| Crystal | Space group | Case | Functional | Result | experiment |
|---|---|---|---|---|---|
| ordered W0.5Mo0.5Se2 | P-6m2 | +1% (0001) biaxial strain | rev-vdW-DF2 | calculated smallest direct gap 1.192 eV | unstrained W0.5Mo0.5Se2 (alloy, P63/mmc): smallest direct gap = 1.6 eV (80 K, reflectance) |
| Cu4ScGa3O8 | P-3m1 | - | SevenNet-l3i5 (machine-learned potential) | elastic constant C44 27.21 GPa; Poisson's ratio (Hill average) 0.349; longitudinal speed of sound in a polycrystal 6.239 km/s; transverse speed of sound in a polycrystal 3.007 km/s; elastic Debye temperature 442.4 K | - |